Calculated properties

CuAs2Cl (space group R3m) by r2SCAN (remark: without LO-TO splitting) -> highest-frequency Γ mode without LO–TO splitting 329 cm⁻¹
Li4Ge4Te3Se3 (space group Cm) by r2SCAN+rVV10 (remark: without LO-TO splitting) -> highest-frequency Γ mode without LO–TO splitting 390 cm⁻¹
CaLaInBr6 (space group P-6) by r2SCAN (remark: without LO-TO splitting) -> highest-frequency Γ mode without LO–TO splitting 158 cm⁻¹
KNa(IO3)2 (space group P2_1) by r2SCAN (remark: without LO-TO splitting) -> highest-frequency Γ mode without LO–TO splitting 806 cm⁻¹
KNa2BN2 (space group I4/mmm) by r2SCAN (remark: without LO-TO splitting) -> highest-frequency Γ mode without LO–TO splitting 1690 cm⁻¹
KAg2P (space group P4/nmm) by r2SCAN+rVV10 (remark: without LO-TO splitting) -> highest-frequency Γ mode without LO–TO splitting 304 cm⁻¹
NaAlO2 (space group Fd-3m) by r2SCAN (remark: without LO-TO splitting) -> highest-frequency Γ mode without LO–TO splitting 996 cm⁻¹
LiZnI6Br (space group P1) by r2SCAN (remark: without LO-TO splitting) -> highest-frequency Γ mode without LO–TO splitting 225 cm⁻¹
double perovskite Ba2YSbO6 by r2SCAN (remark: without LO-TO splitting) -> highest-frequency Γ mode without LO–TO splitting 760 cm⁻¹
Mg2ZnP2 (space group P3m1) by r2SCAN (remark: without LO-TO splitting) -> highest-frequency Γ mode without LO–TO splitting 362 cm⁻¹
MgO2 (space group P63/mmc) by HSE06 (remark: without LO-TO splitting) -> highest-frequency Γ mode without LO–TO splitting 1042 cm⁻¹
orthorhombic Sb2S3 by r2SCAN+rVV10 (remark: without LO-TO splitting) -> highest-frequency Γ mode without LO–TO splitting 332 cm⁻¹
Sr3O(O2)2 (space group C2/m) by r2SCAN (remark: without LO-TO splitting) -> highest-frequency Γ mode without LO–TO splitting 959 cm⁻¹
Na2Sb(AsF6)F6 (space group R-3) by r2SCAN (remark: without LO-TO splitting) -> highest-frequency Γ mode without LO–TO splitting 724 cm⁻¹
K5AuP2 (space group P63/mmc) by r2SCAN+rVV10 (remark: without LO-TO splitting) -> highest-frequency Γ mode without LO–TO splitting 326 cm⁻¹
BaSbO3 (space group R-3) by r2SCAN (remark: without LO-TO splitting) -> highest-frequency Γ mode without LO–TO splitting 606 cm⁻¹ [experiment: BaSbO3 (breathing-distorted cubic perovskite, Fm-3m): highest zone-centre phonon 672 cm⁻¹ (powder, Raman scattering)]